{"formula": "BaHgZn₂", "sg": "R3m, #160", "xc": "PET-MAD-S 1.6 (machine-learned potential)", "second-order elastic constant C44 [GPa]": 14.91, "polycrystalline Poisson's ratio ν (Hill average)": 0.323, "polycrystalline longitudinal sound velocity [km/s]": 2.903, "aggregate shear-wave velocity VS [km/s]": 1.486, "Debye characteristic temperature from elastic data [K]": 165.8}
{"formula": "MgCdZn₂O₄", "sg": "R3m, #160", "xc": "PBEsol", "K0 [GPa]": 124}
{"formula": "MgSnS2", "sg": "Pmmm", "xc": "WC", "computed band gap Eg [eV]": 0.00}
{"formula": "CsCl-type MnPd", "case": "(001) in-plane biaxial strain of +2.4%", "lab value": "unstrained MnPd (Pm-3m): volume = 15.63 Å³/atom (diffraction)", "xc": "PBEsol", "remark": "not the ground state", "mean atomic volume [A^3/atom]": 14.5}
{"formula": "Cl", "sg": "Cmce", "case": "+2.25% uniaxial strain along [100]", "xc": "LDA", "remark": "doubtful", "hole eff. mass (directional harmonic avg.) [m0]": 6.481}
{"formula": "ZnGeN₂", "sg": "R3m, #160", "xc": "PBEsol", "second-order elastic constant C44 [GPa]": 70.23, "polycrystalline Poisson's ratio ν (Hill average)": 0.294, "polycrystalline longitudinal sound velocity [km/s]": 6.752, "aggregate shear-wave velocity VS [km/s]": 3.645, "Debye characteristic temperature from elastic data [K]": 535.9}
{"formula": "TaV₃Ir₂Co₄", "sg": "Cmmm, #65", "xc": "SevenNet-0 (machine-learned potential)", "ΔHf [eV/atom]": -0.27}
{"formula": "CsKCa2Sb2", "sg": "P4mm", "case": "on the lattice of CsKCa2Bi2", "xc": "LDA+SOC", "computed band gap Eg [eV]": 1.33}
{"formula": "Ba₃SrTaNbO₉", "sg": "P3m1, #156", "case": "(0001) in-plane biaxial strain of +3%", "xc": "GW (G0W0@HSE06)", "computed minimum direct energy gap [eV]": 5.107}
{"formula": "In₅GaP₄Sb₂", "sg": "Cm, #8", "case": "+1.6% equibiaxial strain in (001), other strain components zero", "xc": "PET-OMat-S (machine-learned potential)", "ΔE vs. the undeformed cell [meV atom⁻¹]": 5.155, "average of the two in-plane principal stresses (tension taken as positive) [GPa]": 1.718}
{"formula": "Mo6SnPb", "sg": "P4/mmm", "xc": "LDA", "remark": "doubtful: it includes the strain energy of another functional's geometry", "ΔHf [eV/atom]": 0.44}
{"formula": "TaPt3Se8", "sg": "C2/m", "case": "at 4 GPa", "xc": "LDA", "average DOS within approximately ±0.4 eV of the Fermi level [states/eV per atom]": 0.353}
{"formula": "La6P3As2Bi", "sg": "C2/m", "xc": "r2SCAN", "unit cell dimension a [Å]": 19.14, "unit-cell parameter b [Å]": 4.378, "unit cell dimension c [Å]": 8.802, "density [g cm⁻³]": 5.949, "⟨dNN⟩ [Å]": 3.039, "angle β between the conventional lattice vectors a and c [degrees]": 103.4}
{"formula": "Hf₂SSeTe₂", "sg": "Pmm2, #25", "case": "under 1.5 GPa", "xc": "HSE06", "computed band gap Eg [eV]": 0.00}
{"formula": "C4H10Se", "sg": "P21", "case": "at 2 GPa", "xc": "rVV10", "mean atomic volume [A^3/atom]": 8.2}
{"formula": "Fe₄N₃", "sg": "I4/mmm, #139", "case": "antiferromagnetic order between adjacent (110) planes", "xc": "PBEsol", "computed band gap Eg [eV]": 0.00}
{"formula": "Si₂CO₆", "sg": "C2, #5", "case": "+1.5% equibiaxial strain in (001), other strain components zero", "xc": "PBEsol", "static k value": 5.6}
{"formula": "FePt₂Ni", "sg": "P4/mmm, #123", "case": "(001) in-plane biaxial strain of +1.5%", "xc": "PBEsol+DMFT", "largest long-lived d-shell local moment in the paramagnetic state [μ_B]": 2.841, "largest instantaneous d-shell moment m_inst [μ_B]": 2.998}
{"formula": "YCuF₆", "sg": "R3̄m, #166", "xc": "MS-PBEl", "remark": "doubtful: it includes the strain energy of another functional's geometry", "ΔHf [eV/atom]": -2.40}
{"formula": "ScTaCoSi₂", "sg": "C2/m, #12", "case": "(010) in-plane biaxial strain of -1%", "xc": "r2SCAN", "maximum distance from Sc to its first-shell neighbors [Å]": 3.342, "out-of-plane strain normal to (010) [%]": 0.872}
{"formula": "Sr2Ti2Sb2OF2", "sg": "I4/mmm", "case": "+0.75% biaxial strain in the (001) plane", "xc": "PBEsol", "mean atomic volume [A^3/atom]": 19.2}
{"formula": "chalcopyrite AgGaSe₂", "case": "strained +2.25% in shear between [001] and [110]", "lab value": "unstrained AgGaSe2 (I-42d): band gap = 1.8 eV", "xc": "HSE06", "computed band gap Eg [eV]": 1.45}
{"formula": "C21H12OSe2", "sg": "P2/c", "xc": "BEEF-vdW", "remark": "doubtful: the cells may differ in a second way, such as a distortion that only some of them made, so their differences needn't come from the stated change", "computed band gap Eg [eV]": 0.99}
{"formula": "Al2GaP2As", "sg": "I4mm", "case": "+1% biaxial strain in the (110) plane", "xc": "PBEsol", "mean atomic volume [A^3/atom]": 17.1}